Computed values

| compound | symmetry | case | theory | remark | volume [Å³ per atom] | experiment |
|---|---|---|---|---|---|---|
| Cr₃CN₂ | P-3m1, #164 | - | PBEsol | - | 8.3 | - |
| ZnGaAlO4 | Imma | -0.5% biaxial strain in the (001) plane | PET-OMAD-S (machine-learned potential) | - | 9.9 | - |
| ordered Hf₀.₈Ti₀.₂O₂ | C2/m, #12 | - | MACE-MPA-0 (machine-learned potential) | - | 10.6 | - |
| Sn₂HfBa₃O₉ | P4/mmm, #123 | -2% biaxial strain in the (001) plane | optB88-vdW | - | 14.4 | - |
| GeSi3O8 | C2/m | +1.6% biaxial strain in the (001) plane | PET-OMat-S (machine-learned potential) | - | 8.6 | - |
| tetragonal HfO₂ | - | - | PBE+U | - | 11.2 | HfO2 (P21/c): volume 11.53 Å³/atom (diffraction) |
| Co₃Ru₃WTa | P4mm, #99 | +1.5% biaxial strain in the (001) plane | optB88-vdW | - | 13.4 | - |
| PdPt3Si4 | Amm2 | -1% uniaxial strain along [010] | MACE-MPA-0 (machine-learned potential) | - | 14.3 | - |
| LiC | Immm, #71 | +4.5% biaxial strain in the (001) plane | PBEsol | - | 12.5 | unstrained LiC (Immm): volume 11.99 Å³/atom (diffraction) |
| VW4N5 | P-6m2 | -2.25% biaxial strain in the (0001) plane | PBE | - | 9.8 | - |
| AgAu₄ | C2/m, #12 | - | PBEsol | - | 16.9 | - |
| Ag2TaNbO6 | R3 | +2% biaxial strain in the (11-20) plane | PBE | - | 12.8 | - |
| cubic GaAs | - | - | revTPSS | - | 22.8 | volume 22.59 Å³/atom (diffraction) |
| Co₆WTa | P-6m2, #187 | +1.5% biaxial strain in the (0001) plane | MACE-MPA-0 (machine-learned potential) | - | 12.2 | - |
| ordered Sn₂.₅Ge₀.₅C₂ | R3m, #160 | - | PET-MAD-S 1.6 (machine-learned potential) | doubtful: it relaxed to a cell whose proportions differ from the given one's by over 8% | 18.1 | - |
| SnSi₂O₆ | C2, #5 | - | revTPSS | - | 14.4 | - |
| La₂RuBiO₆ | R3, #146 | at 2.5 GPa | vdW-DF-C09 | - | 14.1 | - |
| RuHgP₂ | R3m, #160 | - | PBE | - | 21.2 | - |
| cubic BaTiO3 | Pm-3m | -2.4% uniaxial strain along [110] | r2SCAN | - | 12.6 | unstrained BaTiO3 (Pm-3m): volume 12.89 Å³/atom (diffraction) |
| Hg₃MnTb | Pm-3m, #221 | - | PBE | - | 22.7 | - |
| MgCs₂H₂F₂ | I4/mmm, #139 | +1.5% uniaxial strain along [001] | LDA | - | 17.8 | - |
| ordered Sr₀.₅Ca₀.₅Cd₂Bi₂ | P2/m, #10 | +1.5% biaxial strain in the (001) plane | PBEsol | - | 31.2 | - |
| GeSiN₂O | P2₁, #4 | -1% uniaxial strain along [010] | PET-OMAD-S (machine-learned potential) | - | 12.8 | - |
| ilmenite (FeTiO₃) | - | -1.2% biaxial strain in the (0001) plane | MACE-MPA-0 (machine-learned potential) | - | 10.9 | unstrained FeTiO3 (R-3): volume 10.53 Å³/atom (diffraction) |